formula; symmetry; case; theory; remark; result; expt.
NbRh3; Pm-3m; -; vdW-DF-cx; -; "C44 203.1 GPa; Poisson's ratio (Voigt–Reuss–Hill average) 0.257; longitudinal wave speed c_L in a polycrystal 6.563 km s⁻¹; transverse wave speed c_T in a polycrystalline solid 3.755 km s⁻¹; θ_D^el 510.9 K"; -
ScGaAlN3 (scandium gallium aluminum nitride); No. 107; -; PET-MAD-S 1.6+D3(BJ) (machine-learned potential); -; C44 197.9 GPa; -
NaLiTa2O6 (sodium lithium tantalum oxide); No. 146; -; SevenNet-l3i5 (machine-learned potential); -; "C44 58.27 GPa; Poisson's ratio (Voigt–Reuss–Hill average) 0.241; longitudinal wave speed c_L in a polycrystal 5.250 km s⁻¹; transverse wave speed c_T in a polycrystalline solid 3.068 km s⁻¹; θ_D^el 446.2 K"; -
ε-elemental iron; -; -; MEAM (force field); -; "C44 44.19 GPa; Poisson's ratio (Voigt–Reuss–Hill average) 0.377; longitudinal wave speed c_L in a polycrystal 5.473 km s⁻¹; transverse wave speed c_T in a polycrystalline solid 2.436 km s⁻¹; θ_D^el 359.8 K"; "Fe (Im-3m): longitudinal speed of sound = 5.9 km/s (298 K); Fe (bcc, Im-3m): Poisson's ratio = 0.3; Fe (phase not stated): transverse speed of sound = 3240 m/s (Armco iron (commercially pure)); Fe (α, Im-3m): Debye temperature = 467 K (bulk)"
ordered Hf0.5Ti0.5C; No. 123; -; MACE-MPA-0 (machine-learned potential); -; "C44 173.8 GPa; Poisson's ratio (Voigt–Reuss–Hill average) 0.191; longitudinal wave speed c_L in a polycrystal 7.457 km s⁻¹; transverse wave speed c_T in a polycrystalline solid 4.611 km s⁻¹; θ_D^el 669.4 K"; -
Zn4SSe2Te; P3m1; -; PET-OMat-S (machine-learned potential); -; "C44 20.91 GPa; Poisson's ratio (Voigt–Reuss–Hill average) 0.295; longitudinal wave speed c_L in a polycrystal 4.192 km s⁻¹; transverse wave speed c_T in a polycrystalline solid 2.262 km s⁻¹; θ_D^el 259.9 K"; -
SrCa6Ge; P4/mmm; -; SevenNet-0 (machine-learned potential); -; C44 6.79 GPa; -
ZrSn2S4Se2; No. 156; -; PET-OMat-S+D3(BJ) (machine-learned potential); -; "C44 11.04 GPa; Poisson's ratio (Voigt–Reuss–Hill average) 0.259"; -
intermetallic NiPd; No. 194; -; EAM (force field); -; "C44 34.61 GPa; Poisson's ratio (Voigt–Reuss–Hill average) 0.365; longitudinal wave speed c_L in a polycrystal 4.425 km s⁻¹; transverse wave speed c_T in a polycrystalline solid 2.037 km s⁻¹; θ_D^el 289.1 K"; -
TaMoN2; P-3m1; -; PET-OMat-S (machine-learned potential); -; "C44 268.9 GPa; Poisson's ratio (Voigt–Reuss–Hill average) 0.250; longitudinal wave speed c_L in a polycrystal 7.120 km s⁻¹; transverse wave speed c_T in a polycrystalline solid 4.112 km s⁻¹; θ_D^el 621.3 K"; -
fcc platinum; -; -; LDA; -; "C44 99.35 GPa; Poisson's ratio (Voigt–Reuss–Hill average) 0.387; longitudinal wave speed c_L in a polycrystal 4.374 km s⁻¹; transverse wave speed c_T in a polycrystalline solid 1.880 km s⁻¹; θ_D^el 258.4 K"; C44 = 76.5 GPa (fcc), Poisson's ratio = 0.39 (298 K), longitudinal speed of sound = 4080 m/s (fcc, 293 K), transverse speed of sound = 1.76 km/s, Debye temperature = 240 K (calorimetric, low-temperature limit)
Hg6SSe5; No. 156; -; PET-MAD-S 1.6 (machine-learned potential); -; "C44 12.39 GPa; Poisson's ratio (Voigt–Reuss–Hill average) 0.363; longitudinal wave speed c_L in a polycrystal 2.940 km s⁻¹; transverse wave speed c_T in a polycrystalline solid 1.364 km s⁻¹; θ_D^el 148.6 K"; -
FeCoAl2As2 (iron cobalt aluminum arsenide); No. 166; -; MACE-MPA-0 (machine-learned potential); -; C44 55.33 GPa; -
AlBN2; No. 156; -; MACE-MPA-0+D3(BJ) (machine-learned potential); -; "C44 101.7 GPa; Poisson's ratio (Voigt–Reuss–Hill average) 0.259; Vickers hardness predicted by an empirical model 20.07 GPa; longitudinal wave speed c_L in a polycrystal 11.02 km s⁻¹; transverse wave speed c_T in a polycrystalline solid 6.283 km s⁻¹; θ_D^el 1035 K"; -
intermetallic Ru2Ni3Zn; No. 123; -; MACE-MPA-0 (machine-learned potential); -; C44 134.4 GPa; -
Nb4As2O; No. 187; -; MACE-MPA-0 (machine-learned potential); -; C44 45.33 GPa; -
wurtzite aluminium arsenide; No. 186; -; CHGNet 0.3.0 (machine-learned potential); -; "C44 13.80 GPa; Poisson's ratio (Voigt–Reuss–Hill average) 0.405; Vickers hardness predicted by an empirical model 1.800 GPa; longitudinal wave speed c_L in a polycrystal 4.561 km s⁻¹; transverse wave speed c_T in a polycrystalline solid 1.822 km s⁻¹; θ_D^el 214.3 K"; "AlAs (F-43m): longitudinal speed of sound = 5.7 km/s (approximate, derived from GaAs/AlAs superlattice line frequencies with elastic model, along growth axis, Raman folded acoustic phonons); AlAs (sphalerite, F-43m): Debye temperature = 417 K; AlAs (zincblende, F-43m): Poisson's ratio = 0.3, Vickers hardness = 5 GPa"
intermetallic AuIn; No. 123; Cmmm symmetry prior to relaxation; PBE; -; "C44 4.71 GPa; ΔE (vs. P4/mmm phase) -2.32 meV/atom; Poisson's ratio (Voigt–Reuss–Hill average) 0.458; longitudinal wave speed c_L in a polycrystal 2.518 km s⁻¹; transverse wave speed c_T in a polycrystalline solid 0.703 km s⁻¹; θ_D^el 86.04 K"; -
Sr2TaSnO6 (strontium tantalum tin oxide); No. 123; -; SevenNet-0 (machine-learned potential); -; C44 51.59 GPa; -
YInN2 (yttrium indium nitride); No. 166; -; PET-OMAD-S+D3(BJ) (machine-learned potential); -; C44 83.85 GPa; -
Ca2F3Cl; No. 160; -; SevenNet-0 (machine-learned potential); -; "C44 21.53 GPa; Poisson's ratio (Voigt–Reuss–Hill average) 0.298; longitudinal wave speed c_L in a polycrystal 5.346 km s⁻¹; transverse wave speed c_T in a polycrystalline solid 2.866 km s⁻¹; θ_D^el 368.6 K"; -
Co6PtNi; P-6m2; -; SevenNet-l3i5 (machine-learned potential); -; "C44 55.55 GPa; Poisson's ratio (Voigt–Reuss–Hill average) 0.332; longitudinal wave speed c_L in a polycrystal 5.055 km s⁻¹; transverse wave speed c_T in a polycrystalline solid 2.533 km s⁻¹; θ_D^el 374.7 K"; -
intermetallic Fe2PdMn; No. 156; -; PET-OMat-S (machine-learned potential); not the ground state; "C44 48.03 GPa; Poisson's ratio (Voigt–Reuss–Hill average) 0.229; longitudinal wave speed c_L in a polycrystal 4.467 km s⁻¹; transverse wave speed c_T in a polycrystalline solid 2.648 km s⁻¹; θ_D^el 377.4 K"; -
Na3Cl2I; No. 164; -; PET-MAD-S 1.6 (machine-learned potential); -; C44 17.16 GPa; -
Ta2Nb2C3Si; No. 160; -; MACE-MPA-0 (machine-learned potential); -; "C44 78.62 GPa; Poisson's ratio (Voigt–Reuss–Hill average) 0.323; longitudinal wave speed c_L in a polycrystal 6.040 km s⁻¹; transverse wave speed c_T in a polycrystalline solid 3.090 km s⁻¹; θ_D^el 441.3 K"; -
ordered CuS0.875Se0.125; No. 156; -; SevenNet-l3i5 (machine-learned potential); -; C44 16.14 GPa; -
CoPdSi (cobalt palladium silicide); No. 216; -; PBE; -; "C44 43.51 GPa; Poisson's ratio (Voigt–Reuss–Hill average) 0.347; longitudinal wave speed c_L in a polycrystal 5.716 km s⁻¹; transverse wave speed c_T in a polycrystalline solid 2.766 km s⁻¹; θ_D^el 385.0 K"; -
Sn2PbSi; R3m; -; SevenNet-l3i5 (machine-learned potential); -; "C44 11.15 GPa; Poisson's ratio (Voigt–Reuss–Hill average) 0.367; longitudinal wave speed c_L in a polycrystal 3.167 km s⁻¹; transverse wave speed c_T in a polycrystalline solid 1.449 km s⁻¹; θ_D^el 149.7 K"; -
intermetallic CaMgSn2; No. 123; -; PET-OMat-S (machine-learned potential); -; "C44 17.49 GPa; Poisson's ratio (Voigt–Reuss–Hill average) 0.293; longitudinal wave speed c_L in a polycrystal 3.604 km s⁻¹; transverse wave speed c_T in a polycrystalline solid 1.952 km s⁻¹; θ_D^el 219.2 K"; -
Ti2CN; No. 123; -; SevenNet-0 (machine-learned potential); -; "C44 135.4 GPa; Poisson's ratio (Voigt–Reuss–Hill average) 0.251; longitudinal wave speed c_L in a polycrystal 9.660 km s⁻¹; transverse wave speed c_T in a polycrystalline solid 5.572 km s⁻¹; θ_D^el 859.0 K"; Ti2CN (alloy, Fm-3m): Poisson's ratio = 0.17 (sound velocity)
intermetallic Ta4OsFe2Ir; No. 166; -; PET-OMat-S (machine-learned potential); -; C44 46.69 GPa; -
intermetallic CoNi2Ru; No. 156; -; MACE-MPA-0 (machine-learned potential); -; "C44 86.78 GPa; Poisson's ratio (Voigt–Reuss–Hill average) 0.288; longitudinal wave speed c_L in a polycrystal 5.939 km s⁻¹; transverse wave speed c_T in a polycrystalline solid 3.238 km s⁻¹; θ_D^el 472.7 K"; -